- trisilver arsenate [P4̄3n, cubic]: HSE06 theoretical lowest direct bandgap 1.45 eV, density 6.48 g/cm³, E_compound − E_competing phases -90 meV/atom; vs measured: band gap 1.55 eV (powder, diffuse reflectance), density 6.657 g/cm³ (298 K)
- CuZn₂AlS₄ [I4̄, tetragonal]: r²SCAN formation enthalpy -0.98 eV per atom
- Ca₂Zr₃O₈ [C2/m, monoclinic]: HSE06 V/N 14.3 Å3/atom
- Zn₇MnIn₁₆O₃₂ [P4̄3m, cubic]: r2SCANh density 6.71 g/cm³, E_compound − E_competing phases 29 meV/atom